First-principles data

* half-Heusler MnPtSn (F-43m, No. 216): TM density of states within about 0.4 eV of the Fermi energy 0.589 states/eV per atom, DOS spin polarization near E<sub>F</sub> -16.68 %, highest spin moment of any atom 3.785 μ_B; vs expt.: ordered moment 3.52 μB (cubic half-Heusler, for Mn, 2 K, powder neutron diffraction)
* rhombohedral Co<sub>3</sub>Pd<sub>2</sub>CuSe<sub>8</sub> (R3m, No. 160), neutral copper-on-palladium antisite (CuPd) (4-fold site), 28-atom cell: r²SCAN density of states within about 0.4 eV of the Fermi energy 0.354 states/eV per atom
* triclinic Ta<sub>2</sub>Au (P-1, No. 2): r2SCAN+SOC density of states within about 0.4 eV of the Fermi energy 0.746 states/eV per atom
* tetragonal Ba<sub>4</sub>Mg<sub>5</sub>La (P4/mmm, No. 123), neutral barium-on-lanthanum antisite (BaLa), 40-atom cell: r²SCAN density of states within about 0.4 eV of the Fermi energy 0.946 states/eV per atom
* triclinic Pd<sub>4</sub>Se<sub>2</sub>Te<sub>3</sub>S<sub>3</sub> (P1, No. 1): LDA density of states within about 0.4 eV of the Fermi energy 0.566 states/eV per atom
* tetragonal HfPd<sub>5</sub>Zn (P4/mmm, No. 123), neutral palladium monovacancy (VPd) (12-fold site), 28-atom cell: PBEsol density of states within about 0.4 eV of the Fermi energy 0.495 states/eV per atom
* tetragonal Sr<sub>2</sub>Ag<sub>4</sub>Zn<sub>3</sub>In (P-4m2, No. 115), neutral zinc-on-silver antisite (ZnAg) (site 2 of 3), 30-atom cell: rev-vdW-DF2 density of states within about 0.4 eV of the Fermi energy 0.478 states/eV per atom
* trigonal TaSi<sub>2</sub> (tantalum disilicide) (P3<sub>1</sub>12, No. 151), tantalum-site cobalt (CoTa), 1 in 9: PBEsol density of states within about 0.4 eV of the Fermi energy 0.327 states/eV per atom
* orthorhombic Ni<sub>8</sub>InSn<sub>2</sub> (Immm, No. 71), neutral indium-on-tin antisite (InSn), 33-atom cell: PBEsol density of states within about 0.4 eV of the Fermi energy 0.983 states/eV per atom
* orthorhombic MgCrFe<sub>2</sub>B<sub>4</sub> (Pmmm, No. 47), boron-site nitrogen (NB) (3-fold site), 1 in 16: r²SCAN (remark: doubtful: the cells may be in different spin or electronic states, so their differences needn't come from the stated change) density of states within about 0.4 eV of the Fermi energy 0.418 states/eV per atom, DOS spin polarization near E<sub>F</sub> -6.75 %, cell spin magnetic moment 20.97 μ_B
* L12 PtCu<sub>3</sub>, platinum-site yttrium (YPt), 1 in 8: HSE06 density of states within about 0.4 eV of the Fermi energy 0.254 states/eV per atom
* CaYSc2Se4 (P2/m): PBEsol density of states within about 0.4 eV of the Fermi energy 0.497 states/eV per atom
* LaPd2Al2 (P4/nmm), Ag substituting for Pd (4-fold site), 1 in 16: mBEEF density of states within about 0.4 eV of the Fermi energy 0.692 states/eV per atom
* orthorhombic TiVCSi (Pmm2, No. 25), neutral carbon monovacancy (v<sub>C</sub>), 32-atom cell: PBEsol density of states within about 0.4 eV of the Fermi energy 0.700 states/eV per atom
* monoclinic Mg<sub>3</sub>HfIn<sub>4</sub> (C2/m, No. 12): PBEsol density of states within about 0.4 eV of the Fermi energy 0.476 states/eV per atom
* B27 YCu, neutral copper monovacancy (VCu), 32-atom cell: r²SCAN density of states within about 0.4 eV of the Fermi energy 0.734 states/eV per atom
* tetragonal MgRu<sub>2</sub>Al<sub>3</sub> (P4/mmm, No. 123), magnesium-site calcium (CaMg), 1 in 9: r2SCAN+rVV10 (remark: doubtful) density of states within about 0.4 eV of the Fermi energy 0.244 states/eV per atom
* Mg3GaSn4 (Pmmm), Si substituting for Ga, 1 in 4: r2SCAN+SOC density of states within about 0.4 eV of the Fermi energy 0.410 states/eV per atom
* Pd2SnSe3 (P-3), neutral Pd vacancy (next to 4 Se and 2 Sn), 36-atom cell: PBEsol density of states within about 0.4 eV of the Fermi energy 0.440 states/eV per atom
* Ta5NbMo6 (Immm): r2SCAN+SOC density of states within about 0.4 eV of the Fermi energy 0.732 states/eV per atom
* rhombohedral IrPt<sub>3</sub>Sb<sub>8</sub> (R-3, No. 148): rMS-RPBEl density of states within about 0.4 eV of the Fermi energy 0.382 states/eV per atom
* Pd9Au2Zn (P4/mmm): vdW-DF3-opt1 density of states within about 0.4 eV of the Fermi energy 1.058 states/eV per atom
* tetragonal Ca<sub>4</sub>CuGa (I422, No. 97), neutral copper monovacancy (VCu), 24-atom cell: HSEsol density of states within about 0.4 eV of the Fermi energy 0.690 states/eV per atom
* LaPt4Ge12 (Im-3), neutral Ge-on-Pt antisite, 34-atom cell: PBEsol density of states within about 0.4 eV of the Fermi energy 0.399 states/eV per atom
* RaCrS2 (P4/nmm), Se substituting for S (6-fold site), 1 in 16: PBEsol density of states within about 0.4 eV of the Fermi energy 0.230 states/eV per atom, DOS spin polarization near E<sub>F</sub> 67.77 %, cell spin magnetic moment 31.81 μ_B, highest spin moment of any atom 3.331 μ_B
* C15 TiCr<sub>2</sub>, titanium-site copper (CuTi), 1 in 8: MS-PBEl density of states within about 0.4 eV of the Fermi energy 0.860 states/eV per atom
* tetragonal MgTiCu<sub>4</sub>In<sub>2</sub> (P4/mmm, No. 123): r²SCAN density of states within about 0.4 eV of the Fermi energy 0.332 states/eV per atom
* orthorhombic LaIr<sub>2</sub>Al<sub>3</sub> (Cmcm, No. 63): r²SCAN density of states within about 0.4 eV of the Fermi energy 0.438 states/eV per atom
* rhombohedral Zr<sub>4</sub>P<sub>3</sub>S (R-3m, No. 166), neutral sulfur monovacancy (VS), 32-atom cell: PBEsol density of states within about 0.4 eV of the Fermi energy 0.479 states/eV per atom
* cubic Ba<sub>4</sub>LaSn<sub>3</sub>O<sub>12</sub> (Im-3m, No. 229), tin-site bismuth (BiSn), 1 in 6: PBEsol density of states within about 0.4 eV of the Fermi energy 0.542 states/eV per atom
* cubic VNi<sub>3</sub>Se<sub>4</sub> (P-43m, No. 215), vanadium-site tantalum (Ta<sub>V</sub>), 1 in 4: HSE06 density of states within about 0.4 eV of the Fermi energy 0.622 states/eV per atom
* tetragonal BaSrMg<sub>2</sub>Si<sub>2</sub> (P4mm, No. 99): TM density of states within about 0.4 eV of the Fermi energy 0.171 states/eV per atom